First-principles data

We ran GGA-PBEsol on Cd2Pt2La [I4/mmm] and found that its lowest zone-center optical phonon frequency (negative if imaginary) is 64.17 1/cm, its e-ph resistivity at 300 K (I ∥ ab) is 21.99 uOhm cm, its c-axis electron-phonon resistivity at 300 K is 17.98 uOhm cm, its e-ph coupling constant is 0.412 and its electronic MFP λe (T = 300 K) is 7.663 nm.
When ZnAgCuSiS4 [I-4] is calculated with GGA-PBEsol, the directionally averaged hole effective mass (harmonic mean) is 0.455 m₀, the GH is 28.40 GPa, the VRH Young's modulus is 76.44 GPa, the elastic modulus C11 is 106.7 GPa and the elastic modulus C12 is 69.67 GPa.
When GaIn3Se3S [Cm] (at 4 GPa) is calculated with PET-MAD-S 1.6+D3(BJ) (machine-learned potential) (remark: without LO-TO splitting), the highest-frequency Γ mode without LO–TO splitting is 313 1/cm.
When SnAu2Ti [P4/mmm] is calculated with HSE (remark: without LO-TO splitting), the highest-frequency Γ mode without LO–TO splitting is 225 1/cm.
We ran GGA-PBEsol on ordered Mg0.5Zn0.5Ag [Fm-3m] and found that its lattice parameter a is 6.378 Å, its crystallographic density Dx is 7.818 g/cm^3 and its mean nearest-neighbour (NN) spacing is 2.762 Å. In the lab, it shows a = 6.452 Å (diffraction).
We ran PET-OMAD-S (machine-learned potential) on BiCdKCl6 [P312] and found that its elastic modulus C44 is 5.52 GPa, its ν_VRH is 0.339, its longitudinal wave velocity of the polycrystalline aggregate is 2.477 km s⁻¹, its transverse sound velocity vt of the polycrystalline aggregate is 1.223 km s⁻¹ and its Debye temperature derived from elastic moduli is 130.2 K.
We ran GGA-PBEsol on NbNiCo4 [F-43m] and found that its DOS near EF (about ±0.2 eV) is 1.735 states/eV per atom, its spin polarization near EF is -66.60 %, its GH is 96.41 GPa, its VRH Young's modulus is 253.2 GPa, its elastic modulus C11 is 349.3 GPa and its elastic modulus C12 is 164.2 GPa.
When Ag2CaGeS4 [I222] is calculated with r²SCAN, the mean atomic volume is 22 Å3/atom.